DFT results

Compound  Space group  System  Theory  Remark  Result  experimental value
InAlNSb  P3m1  -  PW91  doubtful  mean Fermi velocity 4.470 10⁵ m/s  -
dyscrasite (Ag<sub>3</sub>Sb)  Pmm2, no. 25  biaxial ε<sub>∥</sub> = +1%, (100) plane  GGA-PBE  doubtful  mean Fermi velocity 8.394 10⁵ m/s; energy relative to the unstrained cell 1.337 meV/atom  -
In<sub>2</sub>NP  P-6m2, no. 187  -  vdW-DF-cx  -  mean Fermi velocity 2.270 10⁵ m/s  -
InGaNSb  P3m1, no. 156  biaxially strained by -3% in the (0001) plane, cell otherwise fixed  GGA-PBEsol  doubtful  mean Fermi velocity 4.699 10⁵ m/s; energy relative to the unstrained cell 21.17 meV/atom  -
cubic ReO<sub>3</sub>  -  -  PW91  -  mean Fermi velocity 8.572 10⁵ m/s  -
L10 AuAg  -  -  WC  doubtful  mean Fermi velocity 11.98 10⁵ m/s  -
fcc VH<sub>2</sub>  -  -  r²SCAN  -  mean Fermi velocity 3.584 10⁵ m/s  -
In<sub>2</sub>NAs  R3m, no. 160  -  GGA-PBEsol  doubtful  mean Fermi velocity 3.782 10⁵ m/s  -
TiMg  R-3m  -  GGA-PBEsol  -  mean Fermi velocity 2.759 10⁵ m/s  -
delafossite PtCoO<sub>2</sub>  -  biaxial ε<sub>∥</sub> = +0.75%, (11-20) plane  GGA-PBEsol  doubtful  mean Fermi velocity 6.042 10⁵ m/s  -
Ag  Fm-3m  -  GGA-PBEsol  -  mean Fermi velocity 14.11 10⁵ m/s; shear modulus (Hill average) 35.36 GPa; Young's modulus (Hill average) 96.62 GPa; elastic constant C11 145.3 GPa; elastic constant C12 107.8 GPa; elastic constant C44 53.93 GPa  shear modulus 30.3 GPa (fcc), Young's modulus 81 GPa, C11 124 GPa (single crystal, 300 K), C12 93.4 GPa (A1, single crystal, 298 K, adiabatic), C44 43.7 GPa (single crystal)
IrRhCo<sub>2</sub>  P3m1, no. 156  -  GGA-PBEsol  -  mean Fermi velocity 3.520 10⁵ m/s; spin polarisation near the Fermi level 2.03 %; largest spin moment on one atom 1.686 μB; Drude plasma energy (mean over directions) 6.113 eV; Drude plasma energy (in the basal plane) 6.496 eV; Drude plasma energy (along c) 5.266 eV  -
AuCu3-type ScGa<sub>3</sub>  -  -  LDA  doubtful  mean Fermi velocity 6.108 10⁵ m/s  -
MnTe  P6<sub>3</sub>/mmc, no. 194  shear strain of +4.5% between the [11-20] and [0001] directions  GGA-PBEsol  -  mean Fermi velocity 3.446 10⁵ m/s; largest spin moment on one atom 3.738 μB; energy relative to the unstrained cell 4.333 meV/atom; shear stress 1.466 GPa  unstrained MnTe (NiAs type, P63/mmc): ordered moment 5 μB (for Mn)
AuSn<sub>3</sub>  Pm-3m, no. 221  -  LDA (VWN)  -  mean Fermi velocity 8.497 10⁵ m/s  -
Eu2STe  P4/mmm  +1% uniaxial strain along [001]  GGA-PBE  -  mean Fermi velocity 1.277 10⁵ m/s; largest spin moment on one atom 6.606 μB; energy relative to the unstrained cell 0.725 meV/atom; uniaxial stress, positive in tension 0.989 GPa  -
B1 ZrN  -  -  LDA  doubtful  mean Fermi velocity 10.59 10⁵ m/s  -
Pb<sub>3</sub>Sn  P-4m2, no. 115  -  r²SCAN  doubtful  mean Fermi velocity 7.053 10⁵ m/s  -
AuNiPdGe  P3m1  -  LAK  doubtful  mean Fermi velocity 4.222 10⁵ m/s  -
RuAg  R-3m  -  GGA-PBE  -  mean Fermi velocity 3.986 10⁵ m/s; spin polarisation near the Fermi level 13.43 %; largest spin moment on one atom 0.814 μB  -
NiCu  Cmmm, no. 65  -  GGA-PBEsol  -  mean Fermi velocity 3.086 10⁵ m/s  -
PtPdGeSi  P4mm  -  GGA-PBEsol  -  mean Fermi velocity 8.015 10⁵ m/s  -
Sb  P6<sub>3</sub>/mmc, no. 194  -  SCAN  -  mean Fermi velocity 10.43 10⁵ m/s  -
ZrHfSi<sub>2</sub>  Pmmm, no. 47  -  GGA-PBE  doubtful  mean Fermi velocity 3.671 10⁵ m/s  -